Computed values

ordered InP0.5Sb0.5 [No. 160] / PBEsol / shear modulus (Hill average): 23.11 GPa / Young's modulus (Hill average): 60.27 GPa / elastic constant C11: 84.93 GPa / elastic constant C12: 37.22 GPa / elastic constant C13: 30.14 GPa / elastic constant C33: 96.68 GPa
BiSbTi6 [No. 187] / SevenNet-l3i5 (machine-learned potential) / shear modulus (Hill average): 11.03 GPa / Young's modulus (Hill average): 32.05 GPa / elastic constant C11: 128.1 GPa / elastic constant C12: 102.7 GPa / elastic constant C13: 101.9 GPa / elastic constant C33: 166.8 GPa
GaSb / PET-OMAD-S (machine-learned potential) / shear modulus (Hill average): 26.31 GPa / Young's modulus (Hill average): 66.75 GPa / elastic constant C11: 71.02 GPa / elastic constant C12: 36.55 GPa / elastic constant C44: 34.95 GPa / Poisson's ratio (Hill average): 0.268; vs measured: shear modulus 34.2 GPa (isotropic average of measured elastic constants), Young's modulus 76 GPa (cubic, 298 K), C11 88 GPa, C12 40.26 GPa (zincblende, 298 K), C44 43.22 GPa (cubic), Poisson's ratio 0.31 (zincblende)
O2Si [No. 33] / SevenNet-0 (machine-learned potential) / shear modulus (Hill average): 33.49 GPa / Young's modulus (Hill average): 64.30 GPa / Poisson's ratio (Hill average): -0.040 / longitudinal speed of sound in a polycrystal: 5.500 km/s / transverse speed of sound in a polycrystal: 3.963 km/s / elastic Debye temperature: 510.6 K; vs measured: O2Si (P3121): shear modulus 44.3 GPa (295 K, Voigt-Reuss-Hill average of measured elastic constants); O2Si (amorphous): Young's modulus 75 GPa (fibre), Poisson's ratio 0.17 (glass), longitudinal speed of sound 5.8 km/s (298 K), transverse speed of sound 3.76 km/s; O2Si (α-quartz, P3121): Debye temperature 570 K (298 K, from elastic constants)
Br8CdNa6 [No. 225] / PBE+D3 / shear modulus (Hill average): 10.50 GPa / Young's modulus (Hill average): 26.44 GPa / elastic constant C11: 38.51 GPa / elastic constant C12: 8.10 GPa / elastic constant C44: 8.17 GPa
zinc-blende SiGe [F-43m] / Tersoff (force field) / shear modulus (Hill average): 56.96 GPa / Young's modulus (Hill average): 140.1 GPa / energy relative to the Pmm2 structure: 1.53 meV/atom
AuK4Pb4Pd3 [No. 21] / SevenNet-0 (machine-learned potential) / shear modulus (Hill average): 10.69 GPa / Young's modulus (Hill average): 28.53 GPa
AgIr8La3 [No. 160] / PET-MAD-S 1.6 (machine-learned potential) / shear modulus (Hill average): 51.22 GPa / Young's modulus (Hill average): 139.6 GPa / elastic constant C11: 239.6 GPa / elastic constant C12: 139.9 GPa / elastic constant C13: 121.6 GPa / elastic constant C33: 275.9 GPa
CuAu-ordered GaP0.5As0.5 / PBEsol / shear modulus (Hill average): 48.01 GPa / Young's modulus (Hill average): 119.2 GPa / elastic constant C11: 150.1 GPa / elastic constant C12: 26.56 GPa / elastic constant C13: 54.35 GPa
Mg2BrCl3 [C2/m] / MACE-MPA-0+D3(BJ) (machine-learned potential) / shear modulus (Hill average): 11.85 GPa / Young's modulus (Hill average): 29.58 GPa / highest zone-centre vibration of the computed cell: 333.4 cm⁻¹ / energy relative to the Cm order: 0.396 meV/atom / Poisson's ratio (Hill average): 0.248
Fe7Pd [Im-3m] / EAM (force field) / shear modulus (Hill average): 76.04 GPa / Young's modulus (Hill average): 199.4 GPa / elastic constant C11: 232.3 GPa / elastic constant C12: 147.5 GPa / elastic constant C44: 112.4 GPa / Poisson's ratio (Hill average): 0.311
GeO8Zr3 [No. 47] / SevenNet-0 (machine-learned potential) / shear modulus (Hill average): 79.57 GPa / Young's modulus (Hill average): 209.8 GPa / Poisson's ratio (Hill average): 0.319 / longitudinal speed of sound in a polycrystal: 7.546 km/s / transverse speed of sound in a polycrystal: 3.894 km/s / elastic Debye temperature: 559.2 K
Hf2O10TiZr2 [No. 166] / SevenNet-l3i5 (machine-learned potential) / shear modulus (Hill average): 92.96 GPa / Young's modulus (Hill average): 247.1 GPa / elastic constant C11: 357.3 GPa / elastic constant C12: 160.8 GPa / elastic constant C13: 202.4 GPa / elastic constant C33: 319.7 GPa
Ag2BaSe2 [No. 139] / PBE / shear modulus (Hill average): 17.82 GPa / Young's modulus (Hill average): 47.54 GPa / elastic constant C11: 84.31 GPa / elastic constant C12: 24.85 GPa / elastic constant C13: 33.27 GPa
LaYGa2O6 [P-3m1] / PBE / shear modulus (Hill average): 56.63 GPa / Young's modulus (Hill average): 150.5 GPa / elastic constant C11: 193.4 GPa / elastic constant C12: 103.3 GPa / elastic constant C13: 130.0 GPa
Fe3Ni [No. 221], on the lattice of Fe3Pt / EAM (force field) / shear modulus (Hill average): 36.15 GPa / Young's modulus (Hill average): 97.83 GPa / elastic constant C11: 124.7 GPa / elastic constant C12: 104.2 GPa / elastic constant C44: 77.89 GPa / Poisson's ratio (Hill average): 0.353